rhombohedral BaTiO3 in R3m (-1.5% uniaxial strain along [0001]) was studied in PW91, where its hole mass (harmonic mean over directions) equals 1.248 m_e. tetragonal Pb₂TiSnO₆ in P4/mmm was studied in LDA, where its hole mass (harmonic mean over directions) equals 0.474 m_e, its shear modulus (Hill average) equals 96.09 GPa, its Young's modulus (Hill average) equals 246.8 GPa, its elastic constant C11 equals 321.1 GPa and its elastic constant C12 equals 134.4 GPa. In the lab, HgTe (F-43m) shows a hole mass of 0.5 m_e (density-of-states), a shear modulus of 14.7 GPa and a Young's modulus of 39.4 GPa (290 K, Hill average from single-crystal stiffnesses). cinnabar-type HgTe was studied in PBEsol, where its hole mass (harmonic mean over directions) equals 0.619 m_e, its shear modulus (Hill average) equals 14.94 GPa, its Young's modulus (Hill average) equals 38.72 GPa, its elastic constant C11 equals 48.07 GPa, its elastic constant C12 equals 16.47 GPa and its elastic constant C13 equals 25.81 GPa. sinoite (Si₂N₂O) (+0.5% biaxial strain in the (001) plane) was studied in PBE+D3(BJ), where its hole mass (harmonic mean over directions) equals 2.201 m_e.